{"formula": "HfGe₂NbO₈", "sg": "No. 21", "xc": "MACE-MPA-0 (machine-learned potential)", "volume per atom [A^3/atom]": 12.8}
{"formula": "Ti₂HfN₂O", "sg": "No. 107", "xc": "GGA-PBEsol", "remark": "without LO-TO splitting", "ω_max(Γ) [1/cm]": 651}
{"formula": "Sn₃ZrS₈", "sg": "No. 164", "xc": "rVV10", "elastic stiffness c13 [GPa]": 14.84, "elastic stiffness c33 [GPa]": 35.08, "elastic stiffness c44 [GPa]": 9.75, "Poisson's ratio (Voigt–Reuss–Hill average)": 0.256}
{"formula": "HfSnSe3Te", "sg": "Cm", "case": "+3% biaxial strain in the (100) plane", "xc": "PBE+D3(BJ)", "largest Hf–ligand distance in the first coordination shell [Å]": 2.969, "strain perpendicular to the (100) plane [%]": -3.601}
{"formula": "Cs2SnI6", "sg": "Fm-3m", "case": "+1% biaxial strain in the (110) plane", "xc": "GGA-PBE", "remark": "without LO-TO splitting", "ω_max(Γ) [1/cm]": 150}
{"formula": "wurtzite GaP", "sg": "No. 186", "case": "+0.75% isotropic strain within the (0001) plane", "xc": "WC", "calculated minimum vertical band gap [eV]": 1.124, "experiment": "GaP (P63mc): band gap = 2.19 eV (nanostructure, film, 10 K, photoluminescence excitation)"}
{"formula": "Hg₂MgSeTe₂", "sg": "No. 156", "case": "+2.25% shear, axes [0001] and [112̄0]", "xc": "r2SCAN meta-GGA", "strain energy per atom [meV/atom]": 0.619, "shear stress component [GPa]": 0.268}
{"formula": "VTa₄C₅", "sg": "No. 166", "xc": "SevenNet-l3i5 (machine-learned potential)", "volume per atom [A^3/atom]": 10.8}